CdBiO2Cl [P21/m], on the r2SCAN+rVV10 structure | G0W0@HSE06 | calculated E_g (direct) 5.04 eV
KH [Fm-3m] | DFT (LDA) | calculated E_g (direct) 3.04 eV
WAl6Ca4O16 [I-43m] | HSE06, corrected for spin-orbit coupling | calculated E_g (direct) 5.54 eV
YbKSiS4 [P21], on the r2SCAN structure | LAK | calculated E_g (direct) 0.38 eV
Hg6Cs2S7 [P42nm], on the r2SCAN+rVV10 structure | HSE06 with spin-orbit coupling | calculated E_g (direct) 1.52 eV; vs experimental value: band gap = 1.61 eV
manganese phosphorus trisulfide [C2/m], on the r2SCAN+rVV10 structure | hybrid DFT (HSE06) | calculated E_g (direct) 3.00 eV; vs experimental value: band gap = 2.94 eV (layered MPS3 structure, 5 K, optical)
FeSb2O4 [P42/mbc] | HSE06+D3 (remark: D3 may have made this false) | calculated E_g (direct) 1.78 eV
CdK3B5O10 [P21/c], on the r2SCAN structure | GLLB-SC | calculated E_g (direct) 7.37 eV
monoclinic sodium nickelate | RPBE | calculated E_g (direct) 0.69 eV
tetragonal CsAuI3 perovskite [I4/mmm], on the r2SCAN+rVV10 structure | r2SCANh | calculated E_g (direct) 0.86 eV; vs experimental value: optical gap = 1.31 eV (distorted perovskite, optical reflectivity)
1T-titanium(IV) sulfide | r2SCAN0 | calculated E_g (direct) 1.97 eV
rock-salt sodium fluoride [Fm-3m] | optB88-vdW | calculated E_g (direct) 6.38 eV; vs experimental value: optical gap = 10.6 eV (lowest absorption peak)
BaV6O11 [P63/mmc] | HSEsol | calculated E_g (direct) 1.52 eV
CdTbCsSe3 [Cmcm], on the r2SCAN+rVV10 structure | B3LYP (remark: 4f levels left out) | calculated E_g (direct) 3.43 eV; vs experimental value: band gap = 2.6 eV (single crystal, (001) face)
Mn15Si26 [I-42d] | PBE0 | calculated E_g (direct) 0.68 eV; vs experimental value: band gap = 0.7 eV (single crystal, thermal gap, extrapolated to 0 K, corrected for MnSi precipitates, resistivity vs temperature)
tetragonal Na3PS4 [P-421c] | r2SCAN0 | calculated E_g (direct) 4.41 eV; vs experimental value: band gap = 4.05 eV (powder, UV-vis diffuse reflectance)
tetraindium tritelluride [Pnnm], on the r2SCAN+rVV10 structure | hybrid DFT (HSE06) | calculated E_g (direct) 0.48 eV; vs experimental value: band gap = 0.48 eV (In4Se3 type, orthorhombic, direct)
α-Zn2BaAs2, on the r2SCAN structure | CAM-B3LYP | calculated E_g (direct) 3.16 eV
chalcopyrite magnesium silicon phosphide | HSE06+D3 | calculated E_g (direct) 1.86 eV; vs experimental value: band gap = 2.03 eV (chalcopyrite, 298 K, pseudodirect, E perpendicular to c, photoconductivity)
orthorhombic barium iodide | r2SCAN+D3 | calculated E_g (direct) 3.76 eV
Ag2In2GeSe6 [Cc] | RPBE | calculated E_g (direct) 0.65 eV; vs experimental value: optical gap = 1.59 eV (single crystal, 200 K)
chalcopyrite AgAlS2 [I-42d], on the r2SCAN structure | mTASK | calculated E_g (direct) 3.97 eV; vs experimental value: band gap = 3.19 eV (single crystal, 300 K, thermoreflectance)
Ca2Ge [Pnma], on the r2SCAN structure | evGW0 | calculated E_g (direct) 1.04 eV
cubic aluminium phosphide, on the r2SCAN structure | B3LYP | calculated E_g (direct) 4.59 eV; vs experimental value: smallest direct gap = 3.62 eV (zincblende, 300 K, excitonic gap, photoluminescence)
alpha-calcium silicon nitride, on the r2SCAN structure | DD-r2SCANH | calculated E_g (direct) 5.56 eV; vs experimental value: optical gap = 4.16 eV (orthorhombic, powder, diffuse reflection spectrum)
antifluorite Na2Se [Fm-3m], on the r2SCAN+rVV10 structure | QSGW with the vertex | calculated E_g (direct) 4.56 eV
gallium(III) phosphide, on the r2SCAN structure | HSE06 with spin-orbit coupling | calculated E_g (direct) 2.76 eV; vs experimental value: smallest direct gap = 2.9 eV (sphalerite)
silver antimonate [Fd-3m] | revPBE | calculated E_g (direct) 0.06 eV; vs experimental value: band gap = 2.3 eV (powder, spectroscopic ellipsometry)
α-magnesium hydride, on the r2SCAN structure | QSGW | calculated E_g (direct) 8.34 eV
Ba3Sr2Ti5O15 [C2/m] | rev-vdW-DF2 | calculated E_g (direct) 1.93 eV; vs experimental value: Ba0.6Sr0.4TiO3 (alloy, Pm-3m): smallest direct gap = 3.55 eV (film, optical transmission)
Li2SO4·H2O [P21], on the r2SCAN structure | CAM-B3LYP | calculated E_g (direct) 10.85 eV
orthorhombic iron disilicide | DFT (r2SCAN) | calculated E_g (direct) 1.01 eV; vs experimental value: smallest direct gap = 0.85 eV (β)